Calculated properties

DFT (PBEsol) predicts that Y2In3AlN6 [Pmm2] (at 4 GPa) has a calculated smallest direct gap of 0.246 eV. MACE-MPA-0 (machine-learned potential) predicts that Hf3Ti2N5 [R-3m] has a cell volume per atom of 10.9 Å3/atom. DFT (PBE) predicts that CaCO3 [Pnma] (+2% uniaxial strain along [001]) (remark: doubtful) has an orientationally averaged effective hole mass (harmonic average) of 2.886 m₀. r2SCAN meta-GGA gives Hg4SnGeSe8 [C2] (+2.4% uniaxial strain along [010]) an E_strained − E_unstrained of 1.339 meV atom⁻¹ and a uniaxial stress (tension positive) of 0.641 GPa. r2SCAN meta-GGA gives SnSi2O6 [C222] (remark: doubtful: it includes the strain energy of another functional's geometry) a formation energy of -2.49 eV atom⁻¹. MACE-MPA-0+D3(BJ) (machine-learned potential) gives TlSbO2 [P4mm] a G_Hill of 12.20 GPa, a modulus of elasticity (Hill average) of 30.97 GPa, an elastic stiffness constant C11 of 63.17 GPa, an elastic stiffness constant C12 of 61.67 GPa, an elastic stiffness constant C13 of 9.07 GPa and an elastic stiffness constant C33 of 11.77 GPa. DFT (PBEsol) predicts that ZrTi2N3 [P2/m] (-1.2% uniaxial strain along [010]) has a density of states N(E) averaged over approximately E_F ± 0.4 eV of 0.397 states/eV per atom, an E_strained − E_unstrained of 1.993 meV atom⁻¹ and a uniaxial stress (tension positive) of -4.996 GPa. DFT (PBEsol) predicts that PtNiGe [I-4m2] has a density of states N(E) averaged over approximately E_F ± 0.2 eV of 0.329 states/eV per atom and a mean carrier speed at the Fermi energy of 8.164 10⁵ m/s. When unstrained Si3N4 (P31c) is measured, the optical gap is 5.6 eV (powder, diffuse reflectance edge). DFT (PBEsol) gives alpha-Si3N4 (-1% uniaxial strain along [11-20]) a calculated smallest direct gap of 4.645 eV. DFT (PBE) gives a two-dimensional crystal of CdSn5O6 (remark: doubtful) an electron affinity χ of 3.20 eV. DFT (PBE) gives BaZrNi10 [P6/mmm] a cell volume per atom of 13.9 Å3/atom. In the lab, BiS2 (monoclinic high-pressure phase, C2/m) shows a band gap of 1.1 eV (powder, UV-Vis-NIR spectroscopy). PBE+D3 predicts that BiS2 [C2/m] (+2% biaxial strain in the (001) plane, other dimensions held) has a calculated electronic band gap of 1.08 eV.